First-principles data

Task: estimate the SevenNet-l3i5 (machine-learned potential) result for B2 cobalt aluminide (space group Pm-3m) (-1% uniaxial strain along [001]).
Answer: strain energy 0.565 meV atom⁻¹ and uniaxial tensile stress (negative in compression) -1.567 GPa

Q: What does PET-OMAD-S (machine-learned potential) give for NbMo2 (space group P-3m1)?
A: The C44 is 91.71 GPa, the Poisson's ratio (Hill) is 0.349, the v_L (polycrystal) is 5.726 km/s, the shear sound speed (polycrystalline) is 2.758 km/s and the θ_D from the mean sound velocity is 366.6 K.

Q: What does GGA-PBEsol give for antifluorite potassium telluride (+1% uniaxial strain along [001])?
A: The strain energy is 0.128 meV atom⁻¹ and the uniaxial tensile stress (negative in compression) is 0.191 GPa.

Task: estimate the PET-OMat-S (machine-learned potential) result for ScAuC (space group P6_3mc).
Answer: lowest Γ-point phonon frequency excluding acoustic modes (imaginary reported as negative) 66.02 cm⁻¹

Task: estimate the SevenNet-l3i5+D3(BJ) (machine-learned potential) result for ScInAl2N4 (space group P4mm) (remark: without LO-TO splitting).
Answer: highest Γ-point phonon frequency 795 cm⁻¹

Task: estimate the HSE06@PBE result for indium(I) chloride (space group Fm-3m).
Answer: theoretical energy gap 2.0 eV

Measurements on CdCl2 (R-3m) at ambient pressure find a band gap of 6.4 eV (single crystal, near-normal-incidence reflectance).
Task: estimate the PBE+D3(BJ) result for CdCl2 (space group R-3m) (at 3 GPa).
Answer: theoretical E_g (direct) 3.639 eV

Q: What does PET-OMat-S (machine-learned potential) give for AlB2-type zirconium diboride (-2.4% biaxial strain in the (11-20) plane, other dimensions held)?
A: The lowest Γ-point phonon frequency excluding acoustic modes (imaginary reported as negative) is 473.2 cm⁻¹.

Task: estimate the PET-OMat-S (machine-learned potential) result for Ti2RhCu (space group P4mm).
Answer: Voigt–Reuss–Hill shear modulus 56.71 GPa, isotropic Young's modulus in the Voigt–Reuss–Hill (VRH) scheme 150.5 GPa, C11 184.9 GPa, C12 126.1 GPa, C13 124.4 GPa and C33 182.3 GPa

In the lab, unstrained Sn (Fd-3m) shows a volume of 34.19 Å³/atom (diffraction).
Q: What does PET-OMAD-S (machine-learned potential) give for alpha-Sn (space group Fd-3m) (+3% biaxial strain in the (001) plane)?
A: The volume per atom is 36 Å³ per atom.

Task: estimate the PBEsol on HSE06 bands + SOC result for GaBNP (space group P3m1).
Answer: basal-plane hole mobility at 300 K 270.7 cm²/(V s), hole mobility along the c axis at 300 K 79.04 cm²/(V s), in-plane averaged hole mobility μ_h (strained plane, T = 300 K) 270.7 cm²/(V s) and out-of-plane hole mobility at 300 K (normal to the strain plane) 79.04 cm²/(V s)

Q: What does PET-MAD-S 1.6 (machine-learned potential) give for RuCu (space group P-6m2)?
A: The E_f is 0.3 eV atom⁻¹.